First-principles data

spinel CoCr2O4 by LDA → volume per atom 9.5 Å³/atom [observed: volume = 10.34 Å³/atom (diffraction)]
BaSn5 (P6/mmm) by HSE06 → a-axis length 5.344 Å, lattice parameter c 7.240 Å [observed: a = 5.37, c = 7.097 Å (hexagonal, single crystal, 300 K, single-crystal X-ray diffraction)]
monoclinic ZnWO4 by MS2 → longitudinal sound speed c_l 5.36 km/s, transverse elastic wave velocity 2.59 km/s, T_D 387 K
Be2SiO4 (R-3) by HSE06+D3 → C33 414 GPa, C44 92.7 GPa, C66 97.1 GPa [observed: C33 = 391 GPa, C44 = 91.4 GPa (phenacite, single crystal, 298 K)]
Ca2MgSi2O7 (P-421m) by HSE06+D3 → volume per atom 12.4 Å³/atom [observed: volume = 12.81 Å³/atom (300 K, diffraction)]
MnPSe3 (R-3) by r2SCANh → formation enthalpy -0.58 eV per atom
chalcopyrite ZnGeAs2 (I-42d) by optB86b-vdW → longitudinal sound speed c_l 4.67 km/s, transverse elastic wave velocity 2.70 km/s, T_D 312 K [observed: transverse speed of sound = 2.73 km/s, Debye temperature = 263 K (from elastic constants)]
orthorhombic CuGeO3 by PBE → a-axis length 9.247 Å, cell parameter along the b axis 2.986 Å, lattice parameter c 5.090 Å [observed: a = 8.475, b = 2.943, c = 4.802 Å (on the paper's own axes)]
KBO2 (R-3c) by PBEsol → a-axis length 12.713 Å, lattice parameter c 7.273 Å [observed: a = 12.79, c = 7.33 Å]
barium manganese arsenide (BaMn2As2) (I4/mmm) by r2SCAN → spin moment of manganese 3.94 μB [observed: ordered moment = 3.9 μB (ThCr2Si2 type, for Mn)]
rutile MgF2 (P42/mnm) by BLYP → volume per atom 11.5 Å³/atom [observed: volume = 10.88 Å³/atom (diffraction)]
cubic CdIn2S4 by SCAN → volume per atom 23.1 Å³/atom [observed: volume = 22.48 Å³/atom (diffraction)]
BiCuOSe (P4/nmm) by r2SCAN+D4 → effective isotropic shear modulus μ 36.0 GPa, Young's modulus of a randomly oriented polycrystal 95.3 GPa, effective isotropic Poisson ratio 0.324, C11 161 GPa, C12 68.6 GPa, C13 65.0 GPa [observed: Young's modulus = 78.8 GPa (polycrystal, 298 K, ultrasonic pulse echo), Poisson's ratio = 0.25]
chalcopyrite AgGaS2 (I-42d) by r2SCAN0 → T_D 260 K [observed: Debye temperature = 255 K (single crystal)]
CoTiO3 (R-3) by LDA (remark: the same as without the splitting, since it is a metal in LDA) → maximum Gamma-point phonon wavenumber with the LO-TO correction 617 1/cm
fluorite-type SrCl2 by PBE+D3 → maximum Gamma-point phonon wavenumber with the LO-TO correction 226 1/cm, longitudinal-optical (LO) phonon frequency at the Brillouin zone center 226 1/cm [observed: zone-centre LO phonon = 243 cm⁻¹ (fluorite)]
URu2Si2 (I4/mmm) by vdW-DF2 (remark: the same as without the splitting, since it is a metal in vdW-DF2) → maximum Gamma-point phonon wavenumber with the LO-TO correction 364 1/cm
half-Heusler HfCoSb (F-43m) by BEEF-vdW → bulk modulus K 137 GPa
orthorhombic alpha-CuSCN by LAK → a-axis length 6.690 Å, cell parameter along the b axis 11.057 Å, lattice parameter c 7.294 Å [observed: a = 6.662, b = 10.994, c = 7.224 Å (diffraction, on the paper's own axes)]
Ni3TeO6 (R3) by BEEF-vdW → longitudinal sound speed c_l 6.29 km/s, transverse elastic wave velocity 3.34 km/s, T_D 501 K
CsIO3 (R3m) by B3LYP → a-axis length 6.783 Å, lattice parameter c 8.507 Å [observed: a = 6.605 Å]
RbBa2P5O15 (Pc) by B3LYP → formation enthalpy -2.64 eV per atom
KV4O10 (Cmcm) by r2SCAN+U, harmonic (remark: the same as without the splitting, since it is a metal in r²SCAN+U) → maximum Gamma-point phonon wavenumber with the LO-TO correction 1079 1/cm
cobalt bromide (CoBr2) (P-3m1) by revTPSS (remark: it relaxed far from the starting structure) → a-axis length 3.732 Å, lattice parameter c 7.765 Å [observed: a = 3.728 Å (CdI2 type)]
δ-YH2 by revPBE+D3 → volume per atom 11.3 Å³/atom [observed: volume = 12.02 Å³/atom (diffraction)]
rhombohedral Bi2Te3 (R-3m) by PBEsol → formation enthalpy -0.22 eV per atom [observed: formation enthalpy = -77.4 kJ/mol (298 K)]
spinel ZnCr2S4 by r2SCANh → effective isotropic shear modulus μ 48.7 GPa, Young's modulus of a randomly oriented polycrystal 125 GPa, effective isotropic Poisson ratio 0.287, C11 148 GPa, C12 73.3 GPa, C13 73.3 GPa
rock-salt MgS (Fm-3m) by r2SCAN+D3 → volume per atom 17.3 Å³/atom [observed: volume = 17.61 Å³/atom (diffraction)]
alpha-InCl (P213), r2SCAN+rVV10 optimized structure by HSE06 with spin-orbit coupling → calculated VBM–CBM gap 2.58 eV
xenotime HoPO4 by RPBE → a-axis length 7.036 Å, lattice parameter c 6.066 Å [observed: a = 6.892, c = 6.034 Å (powder X-ray diffraction)]
CeAl2 (Fd-3m) by revTPSS → magnetic moment per atom 0.32 Bohr magnetons per atom
Pb (Fm-3m) by revTPSS → effective isotropic shear modulus μ 13.9 GPa, Young's modulus of a randomly oriented polycrystal 38.1 GPa, effective isotropic Poisson ratio 0.366, C11 56.7 GPa, C12 42.8 GPa, C13 42.8 GPa [observed: shear modulus = 5.4 GPa (polycrystal, rolled), Young's modulus = 16 GPa, Poisson's ratio = 0.434 (fcc, polycrystal, derived from measured Young's and bulk moduli), C11 = 49.66 GPa (fcc, single crystal, 296 K, adiabatic), C12 = 41 GPa (single crystal, 298 K)]